DFT results

| compound | space group | case | experimental value | theory | result |
|---|---|---|---|---|---|
| Y8(CN2)3N6 | P-31m | - | - | HSE06 hybrid DFT | computed bandgap 3.32 eV |
| NaInTe | Cmcm | - | - | r2SCAN meta-GGA | modulus of rigidity (G) 13 GPa; elastic modulus 34 GPa |
| ZnIn2S4 (zinc indium sulfide) | P2_1/m | - | - | r2SCAN+rVV10 | Wulff shape elongation 1.28; flatness of the Wulff construction 3.38; percentage of total facet area from the dominant form in the equilibrium morphology 66 %; weighted surface energy of the Wulff shape 0.30 J/m2; ΔE_f (5 nm particle) -0.750 eV per atom; particle sphericity from the Wulff construction 0.68 |
| Ni3Al2Si3 | R-3m | - | - | r2SCAN meta-GGA | modulus of rigidity (G) 103 GPa; elastic modulus 256 GPa |
| Ag2CdSnSe4 (silver cadmium tin selenide) | Pc | - | - | HSE06 hybrid DFT | computed bandgap 1.00 eV |
| ordered Mg0.25Zn0.75Te0.25S0.75 | Pmn2_1 | - | - | HSE06 hybrid DFT | computed smallest direct gap 3.35 eV; computed electronic band gap E_g with SOC included 3.24 eV |
| BaY2S4 (barium yttrium sulfide) | Pnma | (001) face | - | r2SCAN+rVV10 | specific surface energy 0.82 J/m2 |
| Ba7LaCoFe3S16 | Pm | - | - | r2SCAN+rVV10 | site magnetic moment (max.) 3.30 μ_B; spontaneous magnetization 0.05 T; spin polarization ratio at the Fermi energy (absolute value) 36 %; energetic preference for ferromagnetism over the lowest-lying alternative ordering -36 meV per magnetic atom |
| RbV4O10 (rubidium vanadium oxide) | P-1 | - | - | PBE0 | volume per atom 13.9 Å³/atom |
| Mg2GeSe3 | P-3m1 | - | - | r2SCAN meta-GGA | compression modulus 65 GPa |
| CaAl12O19 (calcium aluminum oxide) | P6_3/mmc | - | formation enthalpy -10700 kJ/mol (hibonite, 298 K) | r2SCAN meta-GGA | ΔH_f -3.31 eV per atom |
| BiScO4 | P-1 | - | - | r2SCAN+rVV10 | modulus of rigidity (G) 73 GPa; elastic modulus 188 GPa |
| Mn8Pt7Si (manganese platinum silicide) | I4/mmm | - | - | r2SCAN meta-GGA | volume per atom 14.5 Å³/atom |
| Na2BaBi3TcO13 | P-3 | - | - | DD-RSH-CAM with spin-orbit coupling | computed DD-RSH-CAM minimum direct gap minus fundamental gap 0.04 eV |
| RbY2InSe4 (rubidium yttrium indium selenide) | R-3m | - | - | DD-r2SCANH with spin-orbit coupling | computed bandgap 2.21 eV |
| Nb3TeBrCl6 | P3m1 | H at an interstitial site | - | r2SCAN+rVV10, against HSE06's band edges | deepest defect level measured from the nearest band edge 0.62 eV; donor level below the CBM 0.95 eV; acceptor ionization energy 1.44 eV |
| CsRb5BaBi4Zr4O18 | P2/m | - | - | r2SCAN meta-GGA | ΔH_f -2.38 eV per atom |
| NaBa2Th2Os6Si6 | I4/mmm | - | - | r2SCAN meta-GGA | magnetic moment per atom 0.00 μB/atom |
| AlB3O6 | P2_1/c | - | - | G0W0@r2SCAN | computed G₀W₀ quasiparticle band gap 8.91 eV |
| ordered Mg0.25Zn0.75Te | I-42m | - | Mg0.25Zn0.75Te (alloy, F-43m): band gap 2.4 eV (UV-vis-NIR transmittance) | HSE06 hybrid DFT | computed bandgap 2.45 eV |
| NiAs-type MgSe | P6_3/mmc | - | MgSe (zinc blende, F-43m): band gap 4.05 eV (300 K) | DD-r2SCANH with spin-orbit coupling | computed bandgap 1.68 eV |
| Ti5Os2O2 (titanium osmium oxide) | I4/mmm | - | - | r2SCAN meta-GGA | energetic preference for ferromagnetism over the lowest-lying alternative ordering -30 meV per magnetic atom |
| Ca3PtO6 (calcium platinum oxide) | R-3 | (01-12) face | - | r2SCAN meta-GGA | specific surface energy 1.01 J/m2 |
| LiCuP2N4 | I-4 | (110) surface | - | r2SCAN meta-GGA | work function 5.10 eV |